Simulation summary

trigonal BaCu2GeS4 (space group P3121) by hybrid DFT (HSE06) => theoretical least direct gap 2.48 eV [observed: band gap 2.47 eV (powder)]
orthoferrite FeO3Yb by r2SCAN+D4 => theoretical least direct gap 0.18 eV [observed: optical gap 2.1 eV (orthorhombic)]
zinc blende SZn by B3LYP => theoretical least direct gap 3.35 eV [observed: band gap 3.8 eV (sphalerite, p-type)]
monoclinic P2Se6Sn2 (space group P21/c) by vdW-DF3-opt2 => theoretical least direct gap 1.38 eV [observed: band gap 1.73 eV (single crystal)]
zinc-blende InP (space group F-43m), on the r2SCAN+rVV10 structure by DD-r2SCANH with spin-orbit coupling => theoretical least direct gap 1.53 eV [observed: band gap 1.42 eV (zincblende, direct)]
tetragonal STl (space group I4/mcm), on the r2SCAN+rVV10 structure by QSGW with the vertex => theoretical least direct gap 2.02 eV [observed: STl (STl II, α-NaFeO2 type, R-3m): optical gap 1.0 eV (298 K, high-pressure phase retained at ambient pressure, uncertainty 0.1 eV, optical absorption)]
rock salt CsF by hybrid DFT (HSE06) => theoretical least direct gap 7.54 eV
chalcopyrite AgGaSe2 (space group I-42d), on the r2SCAN structure by HSE06 with spin-orbit coupling => theoretical least direct gap 1.34 eV [observed: band gap 1.8 eV]
ferrosilite (FeO3Si) (space group Pbca) by DFT (r2SCAN) => theoretical least direct gap 1.04 eV
monoclinic ClNbO8Pb2Se2 (space group P21), on the r2SCAN structure by B3LYP => theoretical least direct gap 4.12 eV
B3 AlP, on the r2SCAN structure by HISS => theoretical least direct gap 4.72 eV [observed: smallest direct gap 3.62 eV (zincblende, 298 K)]
beta-P4Ru (space group P-1), on the r2SCAN structure by G0W0@r2SCAN => theoretical least direct gap 1.81 eV [observed: band gap 0.64 eV (h, triclinic, powder, 400 to 550 K, thermal gap, twice the resistivity activation energy, resistivity vs temperature)]
claudetite (As2O3) by DFT (PBE) => theoretical least direct gap 4.21 eV [observed: band gap 4.0 eV (monoclinic)]
Gd2CuO4 (space group I4/mmm) by HSEsol => theoretical least direct gap 2.96 eV
monoclinic BrInSb2Se4 (space group C2/m) by r2SCAN, corrected for spin-orbit coupling => theoretical least direct gap 1.33 eV [observed: band gap 1.35 eV (UV-vis diffuse reflectance)]
orthorhombic In2Te3 (space group Imm2), on the r2SCAN+rVV10 structure by G0W0@r2SCAN => theoretical least direct gap 1.25 eV [observed: In2Te3 (F-43m): smallest direct gap 1.14 eV (298 K)]
chalcopyrite MgP2Si, on the r2SCAN structure by QSGW with the vertex => theoretical least direct gap 2.38 eV [observed: band gap 2.34 eV (chalcopyrite, UV-vis-NIR transmittance)]
Nb3Br8 (space group R-3m) by PBE0 => theoretical least direct gap 2.00 eV [observed: optical gap 0.37 eV (layer-dimerized low-temperature phase, single crystal, FTIR transmission spectroscopy)]
Na3VB6O13 (space group P212121) by rev-vdW-DF2 => theoretical least direct gap 3.39 eV
CuP2 (space group P21/c), on the r2SCAN structure by DD-r2SCANH with spin-orbit coupling => theoretical least direct gap 1.37 eV
SrBi2Nb2O9 (space group Cmc21), on the r2SCAN structure by r2SCANh => theoretical least direct gap 3.54 eV [observed: band gap 3.43 eV (powder, UV-visible absorption edge)]
cubic Al2FeO4 (space group Fd-3m) by HSEsol => theoretical least direct gap 3.53 eV
monoclinic Cu3KS2 (space group C2/m), on the r2SCAN structure by CAM-B3LYP => theoretical least direct gap 4.36 eV [observed: band gap 1.46 eV (powder, UV-vis absorption)]
sphalerite-type CuF by B3LYP => theoretical least direct gap 0.79 eV
Ag2CrO4 (space group Pnma), on the r2SCAN structure by evGW0 => theoretical least direct gap 2.75 eV
scheelite-type BaO4W (space group I41/a) by r2SCANh => theoretical least direct gap 6.22 eV
Tl4PbTe3 (space group I4/mcm), on the r2SCAN+rVV10 structure by DD-r2SCANH => theoretical least direct gap 0.55 eV [observed: band gap 0.19 eV (tetragonal, single crystal, ellipsometry / UV-vis diffuse reflectance)]
triclinic BaO7P2Zn (space group P-1) by hybrid DFT (HSE06) => theoretical least direct gap 6.45 eV
CdS4Tm2 thiospinel, on the r2SCAN structure by HISS (remark: 4f levels left out) => theoretical least direct gap 2.64 eV [observed: band gap 2.4 eV (spinel)]
orthorhombic In4Se3 (space group Pnnm) by r2SCAN0 => theoretical least direct gap 1.69 eV [observed: band gap 0.65 eV]
matlockite-type BiBrO, on the r2SCAN+rVV10 structure by r2SCANh => theoretical least direct gap 3.35 eV [observed: smallest direct gap 3.0 eV (293 K, optical absorption)]
orthorhombic CKN (space group Pmmn) by PBE0 => theoretical least direct gap 7.98 eV